Computed values

Calculations on orthorhombic In2O3 [Cmc21] (-3% biaxial strain in the (001) plane) with r2SCAN+rVV10 (remark: doubtful) yield a hole mass (harmonic mean over directions) of 1.766 m_e. Calculations on orthorhombic CaB4O7 [Cmcm] (+2.4% biaxial strain in the (001) plane) with r²SCAN yield a mean electron mass of 0.78 m_e. Calculations on orthorhombic SnAl5Pd3Ru3 [Cmm2] (+1% biaxial strain in the (001) plane) with r²SCAN yield a volume of 14.4 Å³/atom. With SevenNet-l3i5 (machine-learned potential), we obtain for scheelite-type WPbO4 (-0.5% uniaxial strain along [001]) a volume of 15.7 Å³/atom. In the lab, unstrained WPbO4 (I41/a) shows a volume of 14.89 Å³/atom (diffraction). With r²SCAN, we obtain for monoclinic GaCoSc2Ge [C2/m] (-3% uniaxial strain along [100]) a volume of 16.8 Å³/atom. Calculations on triclinic C10H6O2 [P-1] with r2SCAN+D3(BJ)+SOC yield a calculated smallest direct gap of 3.142 eV. Calculations on orthorhombic PtZnO3 [Cmmm] with r2SCAN-L yield a calculated band gap of 0.35 eV. Calculations on tetragonal AsH4Br [P4/nmm] with rev-vdW-DF2 (remark: doubtful: two programs disagree under rev-vdW-DF2) yield a hole mass (harmonic mean over directions) of 1.255 m_e. With GGA-PBEsol, we obtain for monoclinic Ga2Ir [C2/m] a volume of 15.2 Å³/atom. In the lab, Ga2Ir (Cmcm) shows a volume of 15.32 Å³/atom (diffraction). With r2SCANh, we obtain for monoclinic C6Br6 [P21/c] a calculated band gap of 3.53 eV. Calculations on hexagonal Ir6Ge2Si [P-62m] (on the lattice of Ni6Ge2Si) with GGA-PBEsol yield a mean distance to the nearest neighbour of 2.341 Å and a mean distance from the Ir site to its first shell of neighbours of 2.571 Å. With GGA-PBEsol, we obtain for tetragonal CuPt4Ir3 [P4/mmm] a lowest optical phonon at the zone centre (negative if imaginary) of 50.49 cm⁻¹. With r²SCAN, we obtain for orthorhombic AlGaN2 [Pca21] a hole mass (harmonic mean over directions) of 0.651 m_e. Calculations on tetragonal Al3Ag8CoTi4 [P4/mmm] (at 8 GPa) with GGA-PBEsol (remark: doubtful) yield a volume of 15.1 Å³/atom. With HSEsol, we obtain for trigonal RuRb2F6 [P-3m1] a net moment of 0.22 μB/atom. With r²SCAN, we obtain for orthorhombic Co2FeNb3Ti6 [Cmmm] a net moment of 0.13 μB/atom. With GGA-PBEsol, we obtain for trigonal TiTa2Si2C5 [P3m1] (at 20 GPa) a density of states within about 0.2 eV of the Fermi level of 0.392 states/eV per atom. Calculations on monoclinic Rb4TeSSe4 [Cm] (+0.8% biaxial strain in the (100) plane) with r²SCAN yield a calculated smallest direct gap of 1.126 eV. With HISS, we obtain for NbAuAl [P63/mmc] a density of states within about 0.2 eV of the Fermi level of 0.392 states/eV per atom. With Stillinger-Weber (force field), we obtain for monoclinic Hg4Cd3SSe6 [Cm] a lowest optical phonon at the zone centre (negative if imaginary) of 45.65 cm⁻¹. With HSE06+D3, we obtain for monoclinic GaInTeS [Pm] (Pm order with 100% unlike pairs) a lattice constant a of 6.896 Å, a lattice constant b of 3.965 Å, a lattice constant c of 8.763 Å, a density of 4.946 g/cm³ and a mean distance to the nearest neighbour of 2.524 Å. With HSE06, we obtain for MgCdSe2 [P4/mmm] a volume of 21.9 Å³/atom. Calculations on orthorhombic NiLa2Sb [Pnma] with HSEsol yield a volume of 26.8 Å³/atom. With r2SCAN+rVV10, we obtain for tetragonal CrHfN [P4/nmm] a volume of 11.7 Å³/atom.